Calculated properties

| Formula | Symmetry | Theory | Result | measured |
|---|---|---|---|---|
| Li2ZnSb | F-43m | DFT (r2SCAN) | net spin moment 0.00 Bohr magnetons per atom | - |
| NaLuO₂ | C2/m | DFT (r2SCAN) | volume per atom 12.8 Å3/atom | - |
| bismuth triiodide | Cmcm | optB86b-vdW | volume per atom 39.0 Å3/atom | BiI3 (R-3): volume 42.23 Å³/atom (diffraction) |
| CaAu₂(112) surface | I4/mmm | r²SCAN+rVV10 | work function 3.36 eV | - |
| 1T-titanium disulfide | - | rev-vdW-DF2 | ρ 3.30 g/cm3; density of states at the Fermi level 0.14 per eV per atom | density 3.22 g/cm³ (293 K) |
| four-coordinate vacancy in Y₂O₃ at a relative chemical potential Δμ(O) of −2 eV | - | VASP (PBEsol, Makov-Payne) | thermal trap depth (1st electron) 2.10 eV; lattice relaxation energy for the first electron 0.827 eV; optical ionization energy of the first trapped electron 2.92 eV; correlation energy U of the defect center 0.949 eV; binding energy 0.000 eV | - |
| CeTaC₂ | R3̄m | DFT (r2SCAN) | volume per atom 13.6 Å3/atom | - |
| Si with 2×10¹³ cm⁻³ Ga at −0.6% strain | - | VASP (PBEsol) | E_b 42.5 meV; r_rms 2.60 nm | - |